We ran SevenNet-0 (machine-learned potential) on InBP2 in P-4m2 (+3% (001) biaxial strain, out-of-plane dimension fixed) and found that its energy relative to the unstrained cell is 14.83 meV/atom and its mean in-plane stress, positive in tension is 4.604 GPa.
When IrPt2NiGe2 in P-4m2 is calculated with PBE, the calculated band gap is 0.0 eV.
We ran PBE on alpha-quartz SiO2 in P3221 (pressure: 1.5 GPa) and found that its calculated smallest direct gap is 6.380 eV. As measured, SiO2 (P42/mnm) at ambient pressure has an optical gap of 8.75 eV (single crystal, 290 K, optical absorption threshold).
When HfAg5Sn2 in Pmm2 is calculated with r2SCAN, the longest distance from Hf to its first shell of neighbours is 3.281 Å.
When ordered Na0.5Li0.5AlO2 in Pc is calculated with HSE06@PBE, the calculated band gap is 5.7 eV.
We ran LDA on MoGeSi in I4mm (+4.5% uniaxial strain along [110]) and found that its calculated band gap is 0.0 eV.
When ordered Sn0.25Ge0.75 in P-4m2 (biaxially strained by +2% in the (100) plane) is calculated with r2SCAN, the lowest optical phonon at the zone centre (negative if imaginary) is 69.50 cm⁻¹.
We ran PBE on NbAl in P-6m2 (remark: without LO-TO splitting) and found that its highest zone-center phonon frequency is 333 cm-1.
We ran PBE+D3(BJ) on Li2GeTeO6 in R3 (-1% biaxial strain in the (0001) plane) and found that its hole mass (harmonic mean over directions) is 1.941 m_e.
We ran PBE on brownmillerite Sr2In2O5 in Ima2 and found that its formation energy is -2.1 eV/atom.
When RePt3SSe7 in P3m1 is calculated with GFN1-xTB (tight binding), the volume is 18 Å³/atom.
When a sheet of TlI is calculated with LDA, the ionization energy is 5.2 eV.
We ran HSE06 on 4H-SiC (uniaxially strained by -2.4% along [0001], zero transverse strain) and found that its calculated smallest direct gap is 4.554 eV. Experimentally, unstrained SiC (cubic, F-43m) has a smallest direct gap of 6.0 eV (300 K).
When PbMgSe2 in P3m1 is calculated with LDA, the hole mass (harmonic mean over directions) is 0.806 m_e.
We ran LDA on GaBNSb in P-6m2 and found that its lowest optical phonon at the zone centre (negative if imaginary) is -229.4 cm⁻¹.
When Ti2MoAl in Fm-3m is calculated with PBE, the density of states within about 0.2 eV of the Fermi level is 0.714 states/eV per atom and the mean Fermi velocity is 3.094 10⁵ m/s.
When In2AgSn in P-3m1 is calculated with SevenNet-0 (machine-learned potential) (remark: doubtful: it relaxed to a cell whose proportions differ from the given one's by over 8%), the formation energy is 0.0 eV/atom.
When ordered Mg0.5Hg0.5Se in R3m (biaxially strained by +0.8% in the (0001) plane) is calculated with PBE (remark: without LO-TO splitting), the highest zone-center phonon frequency is 256 cm-1.
When a 2D sheet of GeBiSbTe4 is calculated with PBEsol, the electron affinity is 4.2 eV.
We ran PBE on ordered Sn0.25Ge0.25Si0.5O2 in P2/m (biaxially strained by +1.2% in the (001) plane) and found that its longest distance from Ge to its first shell of neighbours is 1.949 Å and its strain normal to the (001) plane is -1.227 %.
When antifluorite Na2S (biaxially strained by -0.8% in the (001) plane) is calculated with r2SCAN, the energy relative to the unstrained cell is 0.854 meV/atom and the mean in-plane stress, positive in tension is -0.605 GPa.
We ran TPSS on PdFe in P-3m1 and found that its net magnetic moment is 1.6 μB/atom. Experiment gives PdFe (alloy, Fm-3m) a saturation moment per atom of 1.685 μB (magnetic induction).
When ordered GaTe0.25Se0.5S0.25 in P3m1 (P3m1-type order, 25% pairs of dissimilar atoms) is calculated with SevenNet-0+D3(BJ) (machine-learned potential), the formation energy is -0.5 eV/atom.
When TaNb2N3 in C2/m is calculated with r2SCAN, the lattice constant a is 13.73 Å, the lattice constant b is 3.094 Å, the lattice constant c is 6.223 Å, the density is 10.47 g/cm³, the mean distance to the nearest neighbour is 2.155 Å and the β of the conventional cell is 101.1 °.